crystal, symmetry, theory, result, measured
beryllium orthosilicate, R-3, r2SCAN+rVV10, unit-cell parameter a 12.444 angstrom; c-axis length 8.229 angstrom, "a = 12.472, c = 8.252 Å (phenacite)"
cubic Laves phase ScAl2, -, r2SCAN, unit-cell parameter a 7.559 angstrom, a = 7.579 Å (MgCu2 type)
potassium mercuricyanide, Fd-3m, BEEF-vdW, unit-cell parameter a 13.085 angstrom, a = 12.786 Å (cubic)
NaAlGe, P4/nmm, vdW-DF3-opt2, unit-cell parameter a 4.158 angstrom; c-axis length 7.343 angstrom, "a = 4.163, c = 7.415 Å (anti-PbFCl type, single crystal, single-crystal XRD)"
CoSb3, Im-3, BEEF-vdW, unit-cell parameter a 9.185 angstrom, a = 9.039 Å
strontium boride, Pm-3m, BEEF-vdW, unit-cell parameter a 4.199 angstrom, a = 4.198 Å (cubic)
cotunnite-type CaH2, Pnma, r2SCAN+rVV10, unit-cell parameter a 5.864 angstrom; length of lattice vector b 3.543 angstrom; c-axis length 6.741 angstrom, "a = 5.995, b = 3.598, c = 6.806 Å (293 K, diffraction, on the paper's own axes)"
lanthanum copper oxysulfide, P4/nmm, r2SCAN, unit-cell parameter a 3.989 angstrom; c-axis length 8.545 angstrom, "a = 3.996, c = 8.517 Å (powder, X-ray diffraction)"
cubic sodium chlorate, -, rVV10, unit-cell parameter a 6.543 angstrom, "a = 6.578 Å (powder, 305 K, X-ray diffraction)"
BiVO2(SeO3)2, P2_1/c, vdW-DF3-opt2, unit-cell parameter a 6.784 angstrom; length of lattice vector b 7.156 angstrom; c-axis length 27.112 angstrom; angle between the a and c axes 90.44 degrees, -
otavite (CdCO3), R-3c, LAK, unit-cell parameter a 4.981 angstrom; c-axis length 16.447 angstrom, "a = 4.919, c = 16.289 Å (calcite structure, powder, 300 K, energy-dispersive XRD)"
Ag5SbS4, Cmc2_1, vdW-DF2, unit-cell parameter a 7.987 angstrom; length of lattice vector b 13.012 angstrom; c-axis length 9.711 angstrom, "a = 7.833, b = 12.458, c = 8.527 Å (single crystal, 293 K, single-crystal X-ray diffraction, on the paper's own axes)"
B2 NiGa, Pm-3m, BLYP, unit-cell parameter a 2.976 angstrom, a = 2.886 Å (B2)
rhombohedral cesium tribromogermanate, R3m, r2SCAN0, unit-cell parameter a 7.968 angstrom; c-axis length 10.175 angstrom, "a = 7.899, c = 9.998 Å (powder X-ray diffraction)"
AgPd(IO3)3, P-1, optB88-vdW, unit-cell parameter a 7.237 angstrom; length of lattice vector b 8.063 angstrom; c-axis length 8.595 angstrom; α 63.45 degrees; angle between the a and c axes 76.29 degrees; interaxial angle gamma 82.57 degrees, -
CuAl2-type iron hemiboride, -, RPBE, unit-cell parameter a 5.097 angstrom; c-axis length 4.273 angstrom, "a = 5.109, c = 4.249 Å"
delafossite CuInO2, R-3m, HSEsol, unit-cell parameter a 3.279 angstrom; c-axis length 17.178 angstrom, "a = 3.292, c = 17.388 Å (diffraction)"
rhombohedral praseodymium orthoaluminate, -, PBE+D3, unit-cell parameter a 5.365 angstrom; c-axis length 12.997 angstrom, "a = 5.334, c = 12.97 Å (rhombohedral, hexagonal cell)"
L12 HfRh3, -, BLYP, unit-cell parameter a 4.007 angstrom, a = 3.912 Å (Cu3Au type)
TaMn2, P6_3/mmc, rev-vdW-DF2, unit-cell parameter a 4.773 angstrom; c-axis length 7.863 angstrom, "a = 4.864, c = 7.943 Å (C14)"
Sc5Ge3, P6_3/mcm, LAK, unit-cell parameter a 8.008 angstrom; c-axis length 5.915 angstrom, "a = 7.94, c = 5.88 Å (hexagonal)"
Na3Sn2ClF6, R-3c, LDA, unit-cell parameter a 5.551 angstrom; c-axis length 41.652 angstrom, "a = 5.741, c = 43.503 Å (296 K, X-ray diffraction)"
praseodymium hexaboride, Pm-3m, r2SCAN0, unit-cell parameter a 4.129 angstrom, "a = 4.13 Å (cubic, X-ray diffraction)"
ScPd, Pm-3m, rVV10, unit-cell parameter a 3.326 angstrom, a = 3.283 Å (CsCl type)